| Compound | Space group | Case | Functional | Remark | Result | experiment |
|---|---|---|---|---|---|---|
| 3R-MoSe₂ | - | two-dimensional (2D) nanosheet, N = 3 layers | r²SCAN+rVV10 | doubtful | ionization potential 5.22 eV | - |
| YSc4N5 | I4/mmm | (110) surface, 6.9 Å film | PW91 | - | electron affinity 2.96 eV | - |
| WMoSe₄ | Pmma | two-dimensional (2D) nanosheet, N = 3 layers | optB88-vdW | - | calculated band gap 0.96 eV | Mo0.5W0.5Se2 (monolayer, P63/mmc): optical gap = 1.57 eV (monolayer, 300 K, photoluminescence) |
| MgCd₃Se₂Te₂ | P3m1 | (112̄0) surface plane, slab thickness = 4.5 Å | DFT (PBEsol) | - | ionization potential 5.81 eV | - |
| Lu2TaNbO8 | P2 | - | DFT (PBE) | - | transverse speed of sound in a polycrystal 2.284 km/s; elastic Debye temperature 326.3 K | - |
| vacancy-ordered double perovskite Cs2TeCl6 | Fm-3m | (111) surface, 18.1 Å film | optB88-vdW | - | calculated band gap 2.68 eV | bulk Cs2TeCl6 (Fm-3m): optical gap = 2.51 eV (powder, optical absorption edge) |
| InGa₃Al₂N₆ | P3m1 | point defect Sn_Al (site 2 of 2), 1-in-6 replacement | DFT (PBE) | - | calculated widest gap near the Fermi level 0.984 eV; calculated gap between filled and empty levels 0.000 eV | - |
| Ga₂Al₂SiGeO₁₀ | P1 | - | DFT (PBE) | - | electron effective mass 0.38 m_e | - |
| Sc₄AlN₅ | C2/m | - | DFT (PBE) | - | calculated smallest direct gap 1.331 eV | - |
| zinc-blende InP | - | - | DFT (PBEsol) | - | lattice constant a 5.881 Å; density 4.761 g/cm³; mean distance to the nearest neighbour 2.546 Å; mean distance from In to its 4 nearest neighbours 2.546 Å | a = 5.87 Å (cubic, single crystal), density = 4787 kg/m³ (cubic -43m) |
| Ga₇P₅As₂ | Cm | - | DFT-LDA | - | calculated widest gap near the Fermi level 1.165 eV; calculated gap between filled and empty levels 1.165 eV | - |
| Ni2STe | R3m | - | PBE+D3(BJ) | - | lattice constant a 3.576 Å; lattice constant c 17.96 Å; density 6.940 g/cm³; mean distance to the nearest neighbour 2.319 Å; mean spacing of the layers 5.986 Å | - |
| InGaAlAs₃ | P3m1 | point defect V_Al⁰, 24-site supercell, all Δμ = 0 relative to the elemental phases | PET-OMat-S (machine-learned potential) | - | formation energy 3.43 eV | - |
| high-temperature clinoenstatite (MgSiO₃) | C2/c | (001) surface plane, slab thickness = 7.4 Å | r²SCAN+rVV10 | doubtful: it includes the strain energy of another functional's geometry | surface energy 1.56 J/m2 | - |
| BiTaN₂S | P6̄m2 | point defect V_N⁰ (4-fold site), 30-site supercell | r2SCAN meta-GGA | doubtful: the result may have an error that comes from the set-up or the analysis | mean outward shift of the defect site's first shell of neighbours 0.288 Å | - |
| La₃Ti₂AlO₉ | P3̄m1 | - | DFT (PBE) | - | density 6.324 g/cm³; mean distance to the nearest neighbour 2.085 Å; lattice constant a 5.527 Å; lattice constant c 6.782 Å; mean distance from Al to its 6 nearest neighbours 1.899 Å; mean distance from Ti to its 6 nearest neighbours 1.984 Å | - |
| Ta₂Nb₂CN₃ | P3m1 | - | DFT (PBEsol) | - | volume 10.6 Å³/atom | - |
| TiNbRu2 | P4/mmm | (110) surface, 6.5 Å film | DFT (PBEsol) | - | mean distance to the nearest neighbour 2.622 Å; distance between the film's outermost nuclei 4.516 Å; shortest distance between two atoms 2.564 Å | - |
| CsGaRe2O6 | P4/mmm | N substituting for O (4-fold site), 16.7% N | WC | - | density of states within about 0.4 eV of the Fermi level 0.470 states/eV per atom; largest spin moment on one atom 0.334 μB | - |
| TaMoC2 | P-6m2 | (11-20) surface, 8.9 Å film | r2SCAN meta-GGA | - | work function 4.08 eV | - |
| ZrCuSiAs | P4/nmm | point defect V_Cu⁰, 32-site supercell | DFT (PBEsol) | - | density of states within about 0.4 eV of the Fermi level 0.200 states/eV per atom | - |
| wurtzite ZnS | - | - | r2SCAN meta-GGA | - | calculated widest gap near the Fermi level 2.784 eV; calculated gap between filled and empty levels 2.784 eV | band gap = 3.91 eV (2H, 2 K, gap at Gamma) |
| ZrTiSi₂ | Pmc2₁ | point defect Zr_Ti⁰, 32-site supercell | DFT (PBEsol) | - | density of states within about 0.4 eV of the Fermi level 0.357 states/eV per atom | - |
| Pd | Fm-3m | neutral N interstitial, 27-atom cell, from the pure elements | LAK | doubtful: it includes the strain energy of another functional's geometry | formation energy 1.86 eV | - |